{"formula": "AlIn2GaN4", "sg": "P-42m", "xc": "LDA", "θD from elastic constants [K]": 509.0}
{"formula": "BaSrZr2O6", "sg": "Amm2", "xc": "MACE-MPA-0 (machine-learned potential)", "θD from elastic constants [K]": 497.1}
{"formula": "Ge₃Si₆C", "sg": "#8", "xc": "PET-OMat-S (machine-learned potential)", "θD from elastic constants [K]": 519.0}
{"formula": "3C-SiC", "sg": "F-43m", "xc": "r2SCAN", "θD from elastic constants [K]": 1196, "observed": "Debye temperature = 1200 K (3C, quoted as acoustic-phonon Debye temperature, approximate)"}
{"formula": "VPd3Ni2Si2Ge", "sg": "Pm", "xc": "SevenNet-l3i5 (machine-learned potential)", "θD from elastic constants [K]": 321.4}
{"formula": "In3Al2NAs4", "sg": "R3m", "xc": "PET-OMAD-S (machine-learned potential)", "θD from elastic constants [K]": 280.2}
{"formula": "olivine LiFeAsO4", "sg": "Pnma", "xc": "CHGNet 0.3.0 (machine-learned potential)", "remark": "not the ground state", "θD from elastic constants [K]": 331.3}
{"formula": "Hg₂ZnS₃", "sg": "#44", "xc": "PET-MAD-S 1.6 (machine-learned potential)", "θD from elastic constants [K]": 196.6}
{"formula": "MoGeSi", "sg": "#12", "xc": "PBEsol", "θD from elastic constants [K]": 629.1}
{"formula": "InGaAl₂O₆", "sg": "#146", "xc": "SevenNet-0 (machine-learned potential)", "θD from elastic constants [K]": 600.3}
{"formula": "Li₂CoTiO₄", "sg": "#12", "xc": "PBE", "θD from elastic constants [K]": 605.6}
{"formula": "YSc₃B₈", "sg": "#191", "xc": "MACE-MPA-0 (machine-learned potential)", "θD from elastic constants [K]": 954.1}
{"formula": "InAl2N3", "sg": "Cmc21", "xc": "MACE-MPA-0 (machine-learned potential)", "θD from elastic constants [K]": 604.0}
{"formula": "Zn₅CdS₂Se₄", "sg": "#146", "xc": "Stillinger-Weber (force field)", "θD from elastic constants [K]": 307.6}
{"formula": "ZnSiO3", "sg": "R3c", "xc": "PBEsol", "θD from elastic constants [K]": 831.5}
{"formula": "In₂GaAl₂Sb₅", "sg": "#44", "xc": "PBE", "θD from elastic constants [K]": 231.6}
{"formula": "Ga₃Al₂P₄As", "sg": "#44", "xc": "SevenNet-l3i5 (machine-learned potential)", "θD from elastic constants [K]": 393.1}
{"formula": "PbSbAsO6", "sg": "P-31c", "xc": "SevenNet-l3i5 (machine-learned potential)", "θD from elastic constants [K]": 362.5}
{"formula": "Ge3Hf3N8", "sg": "C2", "xc": "PET-MAD-S 1.6+D3(BJ) (machine-learned potential)", "θD from elastic constants [K]": 317.8}
{"formula": "In3P2As", "sg": "Cm", "xc": "PET-MAD-S 1.6+D3(BJ) (machine-learned potential)", "θD from elastic constants [K]": 266.0}
{"formula": "Al₂B₂As₃Sb", "sg": "#8", "xc": "SevenNet-l3i5 (machine-learned potential)", "θD from elastic constants [K]": 332.6}
{"formula": "CaCdF₄", "sg": "#59", "xc": "PBEsol+D3", "θD from elastic constants [K]": 380.8}
{"formula": "AlCo", "sg": "#123", "xc": "r2SCAN", "θD from elastic constants [K]": 676.1, "observed": "AlCo (Pm-3m): Debye temperature = 630 K (calorimetric, adiabatic low-temperature calorimetry)"}
{"formula": "ZnAlInSe₄", "sg": "#82", "xc": "r2SCAN", "θD from elastic constants [K]": 243.1}